Formula, Space group, observed, Theory, Result
Pd8InBi2, Immm, -, "the Boltzmann equation for a metal (on r2SCAN's electron-phonon coupling, with PBEsol's spin-orbit correction)", "mean free path of electrons at 300 K in r2SCAN, with any correction for spin-orbit coupling 10.5 nm; phonon-limited resistivity at 300 K 18.98 μΩ cm; resistivity at 300 K of a square wire 8 nm wide in r2SCAN, with any correction for spin-orbit coupling 24.5 μΩ cm; Drude lifetime of the electrons at 300 K in r2SCAN, with any correction for spin-orbit coupling 16.8 fs; ratio of the highest to the lowest resistivity by direction in r2SCAN, with any correction for spin-orbit coupling 2.57; phonon-limited resistivity at 300 K along the best direction in r2SCAN, with any correction for spin-orbit coupling 11.84 μΩ cm"
Li2IrGa, F-43m, -, "the Boltzmann equation for a metal (on r2SCAN's electron-phonon coupling, with PBEsol's spin-orbit correction)", "mean free path of electrons at 300 K in r2SCAN, with any correction for spin-orbit coupling 12.9 nm; phonon-limited resistivity at 300 K in r2SCAN, with any correction for spin-orbit coupling 8.68 μΩ cm; resistivity at 300 K of a square wire 8 nm wide in r2SCAN, with any correction for spin-orbit coupling 23.7 μΩ cm; Drude lifetime of the electrons at 300 K 14.3 fs; ratio of the highest to the lowest resistivity by direction in r2SCAN, with any correction for spin-orbit coupling 1.00; phonon-limited resistivity at 300 K along the best direction in r2SCAN, with any correction for spin-orbit coupling 8.68 μΩ cm"
Zr3GaN (zirconium gallium nitride), "Cmcm, no. 63", -, "phonons alone in r2SCAN, at 300 K", "mean free path of electrons at 300 K in r2SCAN, with any correction for spin-orbit coupling 4.7 nm; phonon-limited resistivity at 300 K in r2SCAN, with any correction for spin-orbit coupling 33.33 μΩ cm"
ScBC, "P6_3/mmc, no. 194", -, "phonons alone in r2SCAN, at 300 K", "mean free path of electrons at 300 K in r2SCAN, with any correction for spin-orbit coupling 31.1 nm; phonon-limited resistivity at 300 K in r2SCAN, with any correction for spin-orbit coupling 6.45 μΩ cm"
Sc5GeS4, "I4/m, no. 87", -, "phonons alone in r2SCAN, at 300 K", "mean free path of electrons at 300 K in r2SCAN, with any correction for spin-orbit coupling 5.7 nm; phonon-limited resistivity at 300 K in r2SCAN, with any correction for spin-orbit coupling 24.47 μΩ cm"
TiP, P63/mmc, -, "phonons alone in r2SCAN, at 300 K", "mean free path of electrons at 300 K in r2SCAN, with any correction for spin-orbit coupling 8.5 nm; phonon-limited resistivity at 300 K in r2SCAN, with any correction for spin-orbit coupling 27.61 μΩ cm"
Sc2ZnN (scandium zinc nitride), "Cmcm, no. 63", -, "phonons alone in r2SCAN, at 300 K", "mean free path of electrons at 300 K in r2SCAN, with any correction for spin-orbit coupling 5.9 nm; phonon-limited resistivity at 300 K in r2SCAN, with any correction for spin-orbit coupling 40.70 μΩ cm"
Ti4NbC4 (titanium niobium carbide), "I4/m, no. 87", -, "phonons alone in r2SCAN, at 300 K", "mean free path of electrons at 300 K in r2SCAN, with any correction for spin-orbit coupling 5.0 nm; phonon-limited resistivity at 300 K in r2SCAN, with any correction for spin-orbit coupling 32.12 μΩ cm"
ScMgMo intermetallic, "P4/nmm, no. 129", -, "phonons alone in r2SCAN, at 300 K", "mean free path of electrons at 300 K in r2SCAN, with any correction for spin-orbit coupling 7.8 nm; phonon-limited resistivity at 300 K 21.62 μΩ cm"
FeB-type TiSi, -, resistivity 63 μΩ cm (orthorhombic), "phonons alone in r2SCAN, at 300 K", "mean free path of electrons at 300 K in r2SCAN, with any correction for spin-orbit coupling 16.0 nm; phonon-limited resistivity at 300 K 20.86 μΩ cm"
Ca2AgSi3 (calcium silver silicide), "Fmmm, no. 69", -, "phonons alone in r2SCAN, at 300 K", "mean free path of electrons at 300 K in r2SCAN, with any correction for spin-orbit coupling 14.8 nm; phonon-limited resistivity at 300 K in r2SCAN, with any correction for spin-orbit coupling 46.50 μΩ cm"
Sc3As2S, "Immm, no. 71", -, "phonons alone in r2SCAN, at 300 K", "mean free path of electrons at 300 K in r2SCAN, with any correction for spin-orbit coupling 11.5 nm; phonon-limited resistivity at 300 K in r2SCAN, with any correction for spin-orbit coupling 16.70 μΩ cm"
CaRhGa6 intermetallic, "P4/mmm, no. 123", -, "phonons alone in r2SCAN, at 300 K", "mean free path of electrons at 300 K in r2SCAN, with any correction for spin-orbit coupling 7.1 nm; phonon-limited resistivity at 300 K in r2SCAN, with any correction for spin-orbit coupling 21.52 μΩ cm"
Zr5Se4, I4/m, -, "phonons alone in r2SCAN, at 300 K", "mean free path of electrons at 300 K in r2SCAN, with any correction for spin-orbit coupling 2.7 nm; phonon-limited resistivity at 300 K in r2SCAN, with any correction for spin-orbit coupling 100.95 μΩ cm"
Lu2CoGe6, Amm2, -, "the Boltzmann equation for a metal (on r2SCAN's electron-phonon coupling, with PBEsol's spin-orbit correction)", "mean free path of electrons at 300 K in r2SCAN, with any correction for spin-orbit coupling 4.2 nm; phonon-limited resistivity at 300 K 49.42 μΩ cm; resistivity at 300 K of a square wire 8 nm wide in r2SCAN, with any correction for spin-orbit coupling 47.4 μΩ cm; Drude lifetime of the electrons at 300 K in r2SCAN, with any correction for spin-orbit coupling 6.3 fs; ratio of the highest to the lowest resistivity by direction in r2SCAN, with any correction for spin-orbit coupling 4.08; phonon-limited resistivity at 300 K along the best direction in r2SCAN, with any correction for spin-orbit coupling 35.72 μΩ cm"
Hf3ZrC4, Pm-3m, -, "the Boltzmann equation for a metal (on r2SCAN's electron-phonon coupling, with PBEsol's spin-orbit correction)", "mean free path of electrons at 300 K in r2SCAN, with any correction for spin-orbit coupling 23.5 nm; phonon-limited resistivity at 300 K 16.91 μΩ cm; resistivity at 300 K of a square wire 8 nm wide in r2SCAN, with any correction for spin-orbit coupling 47.0 μΩ cm; Drude lifetime of the electrons at 300 K in r2SCAN, with any correction for spin-orbit coupling 28.7 fs; ratio of the highest to the lowest resistivity by direction in r2SCAN, with any correction for spin-orbit coupling 1.00; phonon-limited resistivity at 300 K along the best direction in r2SCAN, with any correction for spin-orbit coupling 16.91 μΩ cm"
Sc3PbS, Cmcm, -, "the Boltzmann equation for a metal (on r2SCAN's electron-phonon coupling, with PBEsol's spin-orbit correction)", "mean free path of electrons at 300 K in r2SCAN, with any correction for spin-orbit coupling 2.6 nm; phonon-limited resistivity at 300 K in r2SCAN, with any correction for spin-orbit coupling 87.46 μΩ cm; resistivity at 300 K of a square wire 8 nm wide in r2SCAN, with any correction for spin-orbit coupling 55.8 μΩ cm; Drude lifetime of the electrons at 300 K in r2SCAN, with any correction for spin-orbit coupling 7.0 fs; ratio of the highest to the lowest resistivity by direction 3.86; phonon-limited resistivity at 300 K along the best direction 49.39 μΩ cm"
PdAl4Si (palladium aluminum silicide), "R-3m, no. 166", -, "phonons alone in r2SCAN, at 300 K", "mean free path of electrons at 300 K in r2SCAN, with any correction for spin-orbit coupling 9.6 nm; phonon-limited resistivity at 300 K 14.62 μΩ cm"
Sc4ZrN4 (scandium zirconium nitride), "I4/m, no. 87", -, "phonons alone in r2SCAN, at 300 K", "mean free path of electrons at 300 K in r2SCAN, with any correction for spin-orbit coupling 8.7 nm; phonon-limited resistivity at 300 K 27.09 μΩ cm"
Sn4As3 (tin arsenide), "R-3m, no. 166", "resistivity 34 μΩ cm (single crystal, in the basal plane, 300 K, four-probe)", "the Boltzmann equation for a metal (on r2SCAN's electron-phonon coupling, with PBEsol's spin-orbit correction)", "mean free path of electrons at 300 K in r2SCAN, with any correction for spin-orbit coupling 8.1 nm; phonon-limited resistivity at 300 K 24.77 μΩ cm; resistivity at 300 K of a square wire 8 nm wide in r2SCAN, with any correction for spin-orbit coupling 36.9 μΩ cm; Drude lifetime of the electrons at 300 K in r2SCAN, with any correction for spin-orbit coupling 8.2 fs; ratio of the highest to the lowest resistivity by direction in r2SCAN, with any correction for spin-orbit coupling 2.06; phonon-limited resistivity at 300 K along the best direction in r2SCAN, with any correction for spin-orbit coupling 20.52 μΩ cm"